WC run on Cd3ZnTe4 (space group Cmmm) (remark: doubtful: it includes the strain energy of another functional's geometry) finished: formation energy from the elements = -0.20 eV/atom
SevenNet-l3i5 (machine-learned potential) run on monoclinic Ga3AlO6 (space group Cm) finished: atomic volume = 10.6 Å3/atom
PBE+D3(BJ) run on trigonal WTiS3Se (space group P3m1) finished: formation energy from the elements = -1.02 eV/atom
MACE-MPA-0 (machine-learned potential) run on orthorhombic KScPb2O6 (space group Amm2) finished: formation energy from the elements = -1.59 eV/atom
SevenNet-0 (machine-learned potential) run on tetragonal Pb4SnS5 (space group I4/mmm), at 4 GPa finished: atomic volume = 24.9 Å3/atom
DFT (PBE) run on orthorhombic PtPd3Si4 (space group Amm2) finished: density of electronic states g(E) within roughly 0.2 eV on either side of the Fermi level = 0.211 states/eV per atom
r2SCAN meta-GGA run on bcc Co finished: density of electronic states g(E) within roughly 0.2 eV on either side of the Fermi level = 0.919 states/eV per atom, average Fermi velocity = 5.064 10⁵ m/s, DOS spin polarization near EF = -72.20 %, max. atomic spin moment ms = 1.956 μB; vs observed: Co (Im-3m): ordered moment 1.7 μB (film, for Co)
PBE0 run on InBN2 (space group P3m1) finished: calculated bandgap energy = 2.17 eV
DFT (PBE) run on orthorhombic InAl3PSbAs2 (space group Amm2) (remark: doubtful: the gap is so narrow that the bands may be crossed or inverted) finished: calculated Eg (direct) = 0.015 eV
r2SCAN meta-GGA run on tetragonal BaPb3Al2Nb2O12 (space group I4mm) (remark: doubtful) finished: orientationally averaged effective hole mass (harmonic average) = 0.941 m_e
SevenNet-0 (machine-learned potential) run on monoclinic Zn6S2SeTe3 (space group Cm) finished: shear modulus (VRH average) = 16.48 GPa, polycrystalline Young's modulus (Hill) = 44.62 GPa
PBEsol+D3(BJ) run on orthorhombic Ga6P5As (space group Pmm2), +1.6% biaxial strain in the (100) plane, other dimensions held finished: E(ε) − E(0) = 6.563 meV per atom, avg. in-plane stress (+ = tension) = 3.209 GPa
r2SCAN meta-GGA run on bromargyrite (AgBr), +0.5% biaxial strain in the (111) plane (remark: without LO-TO splitting) finished: highest-frequency Γ mode without LO–TO splitting = 83 cm-1; vs observed: unstrained AgBr (Fm-3m): highest zone-centre phonon 85 cm⁻¹ (25 K, far-infrared reflection)
rev-vdW-DF2 run on monoclinic SnMoSe4 (space group P2/m), on the lattice of SnMoS4 finished: density of electronic states g(E) within roughly 0.2 eV on either side of the Fermi level = 0.548 states/eV per atom
PET-OMAD-S (machine-learned potential) run on tetragonal TeSe3 (space group P4/mmm), +1.6% uniaxial strain along [001] finished: E(ε) − E(0) = 2.010 meV per atom, uniaxial stress σ (positive in tension) = 1.654 GPa
r2SCAN meta-GGA run on orthorhombic MgZn3Cl8 (space group Immm) finished: D_calc = 3.288 g/cm^3, average nearest-neighbor distance = 2.418 Å, lattice constant a = 7.196 Å, lattice parameter b = 8.404 Å, lattice constant c = 8.419 Å, average distance from the Cl site to its 3 nearest neighbors = 2.477 Å